First-principles data

PBE gives In2NiSn in Fm-3m (remark: without LO-TO splitting) a maximum zone-center phonon frequency (no LO-TO splitting) of 111 cm^-1.
HSE06 gives a sheet of GaAlO3 a computed direct band gap of 3.805 eV.
r2SCAN+rVV10 gives MgZn2O3 in I-4m2 a computed direct band gap of 1.897 eV. As measured, MgZn2O3 (alloy, P63mc) has a band gap of 3.99 eV (film, optical transmission).
PBE gives Ti3MoN4 in Cmmm a D(E) averaged from about 0.2 eV below to about 0.2 eV above EF of 0.420 states/eV per atom.
PBEsol gives a sheet of Cr2IBr5 (-2% biaxial strain in its plane) a mean nearest-neighbour distance of 2.492 Å, a z_max − z_min of the atomic positions of 3.075 Å, a shortest Cr–X distance (X in the first shell) of 2.467 Å and a d_max from Cr to its first coordination shell of 2.656 Å.
PBE predicts that γ-TiH in P42/mmc has a lowest optical phonon frequency at Γ (imaginary shown as negative) of 192.6 cm^-1.
SCAN gives ordered Cd0.8Hg0.2Se in Cm a computed band gap Eg of 0.5 eV.
GFN1-xTB (tight binding) gives TiS2 in P-3m1 (biaxially strained by +1.5% in the (0001) plane) (remark: doubtful: it relaxed to a cell whose proportions differ from the given one's by over 8%) a D(E) averaged from about 0.2 eV below to about 0.2 eV above EF of 0.409 states/eV per atom, a mean magnitude of the group velocity on the Fermi surface of 0.985 10⁵ m/s, a strain energy of 3.422 meV/atom and an avg. in-plane stress (+ = tension) of 1.788 GPa.
PET-MAD-S 1.6 (machine-learned potential) predicts that Cs2TiWCl6 in P-3m1 has a lowest optical phonon frequency at Γ (imaginary shown as negative) of -269.5 cm^-1.
PBEsol gives MnAl2Te4 in Fmm2 (biaxially strained by -2.4% in the (001) plane) a total magnetic moment per atom of 0.0 μ_B/atom.
PBE gives Cu2ZrP2 in P-3m1 (ε_[0001] = -2.4%, uniaxial) a D(E) averaged from about 0.2 eV below to about 0.2 eV above EF of 0.130 states/eV per atom.
r2SCAN+rVV10 gives BaSrZr2O6 in Imm2 a computed band gap Eg of 3.9 eV.
PBE+D3(BJ) gives MoSeTe in R3m a computed band gap Eg of 0.6 eV.
MACE-MPA-0 (machine-learned potential) gives MgTiCo6C2 in P4/mmm an E_form of -0.2 eV per atom.
PBE predicts that NbRh in P4/mmm has a volume per atom of 16 A^3/atom. Experimentally, it has a volume of 15.38 Å³/atom (diffraction).
WC gives PtCoSi4 in R-3m (under an applied pressure of 10 GPa) a computed band gap Eg of 0.0 eV.